First-principles data

rhombohedral LuAgH₂F₂ (R3m, #160)
functional: PBE+D3(BJ)
unit-cell edge length a: 3.536 Å
unit cell dimension c: 23.36 Å
mass density: 6.358 g cm⁻³
average distance from each atom to its closest neighbor: 2.049 Å

TiNb (Pm-3m)
functional: PBE
mass density: 6.704 g cm⁻³
average distance from each atom to its closest neighbor: 2.829 Å
unit-cell edge length a: 3.267 Å
shortest distance between niobium and a neighbouring atom: 2.829 Å

L12 ZrIr3 (Pm-3m)
functional: PBE
lowest optical-branch frequency at the BZ center (negative for an imaginary mode): 134.2 1/cm

nichromite (NiCr₂O₄)
functional: MACE-MPA-0 (machine-learned potential)
V/N: 10.7 Å3/atom
experiment: volume 10.24 Å³/atom (302 K, diffraction)